DFT results

We ran r2SCAN on Ag3 Ti2 (space group Cmcm) and found that its magnetic moment is 0.46 μB per atom.
When C10H16O5 (space group P1) (at 0.5 GPa) is calculated with RS-DDH, the calculated smallest direct gap is 9.360 eV.
We ran TASK on C1 N2 O2 Yb2 (space group P-3m1) (remark: 4f levels left out) and found that its calculated smallest direct gap is 6.522 eV.
When La1 O6 Sc2 Y1 (space group P4/mmm) is calculated with MACE-MPA-0 (machine-learned potential), the formation energy is -3.35 eV per atom.
We ran PBEsol on As1 Ca1 Fe1 P1 Rh1 (space group Imm2) (remark: doubtful: it relaxed to a cell whose proportions differ from the given one's by over 8%) and found that its density of states within about 0.2 eV of the Fermi level is 0.485 states/eV per atom.
We ran rev-vdW-DF2 on Cl7 Fe1 W1 (space group P1) and found that its magnetic moment is 0.33 μB per atom.
We ran HSE06+D3(BJ) on Al1 Se4 Ta1 (space group P2/m) and found that its calculated band gap is 0.00 eV.
When beta-MoGe2 (space group I4/mmm) (-2.4% biaxial strain in the (100) plane) is calculated with PBEsol, the volume is 14.3 Å³ per atom. When unstrained MoGe2 (Pnma) is measured, the volume is 15.65 Å³/atom (diffraction).
When Ga1 O3 Sc1 (space group P6_3/mmc) (on the lattice of ScInO3) is calculated with PBEsol, the calculated band gap is 1.42 eV.
We ran SevenNet-0 (machine-learned potential) on CsScTe2 (space group P63/mmc) and found that its shear modulus (Hill average) is 9.79 GPa, its Young's modulus (Hill average) is 25.57 GPa, its elastic constant C11 is 36.61 GPa, its elastic constant C12 is 15.32 GPa, its elastic constant C13 is 14.85 GPa and its elastic constant C33 is 34.85 GPa.
When Cu2 Mg1 Sn1 Te4 (space group Amm2) is calculated with HSE06, the density of states within about 0.2 eV of the Fermi level is 0.122 states/eV per atom.
We ran rSCAN on rock-salt ScSe (space group Fm-3m) (-1.5% biaxial strain in the (111) plane) and found that its volume is 20.1 Å³ per atom. Measurements on unstrained ScSe (Fm-3m) find a volume of 20.09 Å³/atom (diffraction).